DFT results

Calculations on cubic NaLi3HfS4 (P-43m) with PBEsol yield a bulk elastic modulus of 23 GPa.

Experiment gives NaBr (Fm-3m) a bulk modulus of 19.9 GPa (298 K). With PET-OMAD-S (machine-learned potential), we obtain for rocksalt sodium bromide (Fm-3m) a bulk elastic modulus of 21 GPa.

With PBEsol, we obtain for cubic Ba2IrNiO6 (Fm-3m) ((001) plane strained biaxially by +2%) (remark: doubtful: two programs disagree under PBEsol) a magnetic moment of 0.48 μB per atom.

With PBEsol, we obtain for cubic CrPdNi4 (F-43m) (remark: not the ground state) a formation energy of 0.10 eV per atom.

Calculations on K2AuH (R-3m) with WC yield an elastic constant C33 of 29.11 GPa, an elastic constant C44 of 11.42 GPa, a Poisson's ratio (Hill) of 0.332, a longitudinal acoustic velocity (polycrystalline average) of 2.240 km s⁻¹, an isotropic aggregate VS of 1.123 km s⁻¹ and a Debye characteristic temperature from elastic data of 123.5 K.

In the lab, unstrained MgTe (P63mc) shows a volume of 33.00 Å³/atom (diffraction). Calculations on zincblende magnesium telluride (uniaxial strain ε = +2.4% along [110]) with vdW-DF yield a V/N of 35.9 Å³/atom.

Calculations on monoclinic In4Al2AsPSb4 (C2) with SG4 yield a V/N of 29.7 Å³/atom.

With HISS, we obtain for orthorhombic ordered Mg0.75Hg0.25S (Cmmm) (shear strain of +5.4% between the [100] and [010] directions) a lowest ω_opt(Γ) (< 0 if imaginary) of 60.64 cm⁻¹.

With r2SCAN, we obtain for tetragonal YLuV2O8 (I-4m2) an electron effective mass m* of 1.17 m₀.

Calculations on monoclinic caesium nitrite (Cm) with r2SCAN yield a lowest ω_opt(Γ) (< 0 if imaginary) of 56.72 cm⁻¹.

Experiment gives MgZn2O3 (alloy, P63mc) a band gap of 3.99 eV (film, optical transmission). With PBEsol, we obtain for trigonal MgZn2O3 (P3m1) a calculated direct gap Eg,dir of 1.184 eV.

With r2SCAN, we obtain for rhombohedral Pb2CdSn2S5 (R-3m) ((0001) plane strained biaxially by +1.5%) a lowest ω_opt(Γ) (< 0 if imaginary) of -41.58 cm⁻¹.

Calculations on tetragonal HfZrMoPt (P4mm) with SevenNet-0 (machine-learned potential) yield a Voigt–Reuss–Hill shear modulus of 18.24 GPa, a Hill Young's modulus EH of 52.89 GPa, an elastic constant C11 of 205.4 GPa, an elastic constant C12 of 167.8 GPa, an elastic constant C13 of 166.2 GPa and an elastic constant C33 of 180.5 GPa.

Calculations on CdSiF6 (R-3) (+1% biaxial strain in the (10-10) plane) with DD-PBE0 yield a calculated energy gap of 11.43 eV.

With LDA, we obtain for tetragonal RuCu (P4/mmm) a lowest ω_opt(Γ) (< 0 if imaginary) of 165.9 cm⁻¹.

Calculations on hexagonal titanium diboride with LDA (remark: without LO-TO splitting) yield an ω_max(Γ) of 911 cm⁻¹.

With r2SCAN+D4, we obtain for tetragonal BaGaAlS4 (P4/nbm) a relative permittivity εr (electronic contribution, averaged over directions) of 4.372, a n∞ (orientational average) of 2.091 and an extraordinary minus ordinary refractive index of 0.131.

Calculations on BaPdGe2 (R-3m) with PBEsol (remark: without LO-TO splitting) yield an ω_max(Γ) of 187 cm⁻¹.

With HSE06, we obtain for ScTe (P-6m2) a calculated energy gap of 0.00 eV.

With HSE06, we obtain for rhombohedral SrNiAuZn (R3m) (constrained to the SrNiCuZn lattice) (remark: without LO-TO splitting) an ω_max(Γ) of 234 cm⁻¹.

With r2SCAN, we obtain for hexagonal PtAg5 (P-6m2) a ρλ along the c-axis of 16.61 10⁻¹⁶ Ω m² and an E − E(P-62m) of -5.53 meV per atom.

Calculations on RbLi2InBr4Cl2 (P-1) with r2SCAN+D3(BJ)-ATM yield a static εr of 6.9.

Calculations on monoclinic Fe4CoNiB4 (C2/m) with HSE06 yield an electronic density of states near the Fermi level (within about 0.4 eV) of 0.255 states/eV per atom, a spin polarization ratio near the Fermi energy of -39.32 % and a highest spin moment of any atom of 3.006 Bohr magnetons.

With r2SCAN+SOC, we obtain for Hf5Cd (P4/mmm) a formation energy of 0.00 eV per atom.